{"compound": "GeSi2", "space_group": "Pmna", "method": "HSE06", "V/N [Å^3/atom]": 20.9}
{"compound": "MgAl2SeS3", "space_group": "Cm", "method": "TM", "V/N [Å^3/atom]": 22.1}
{"compound": "vacancy-ordered double perovskite Rb2SnCl6", "space_group": "Fm-3m", "method": "OFR2", "V/N [Å^3/atom]": 27.6, "experimental value": "volume = 28.94 Å³/atom (diffraction)"}
{"compound": "CrGa2S4", "space_group": "P-3m1", "method": "LDA", "remark": "doubtful", "V/N [Å^3/atom]": 18.4}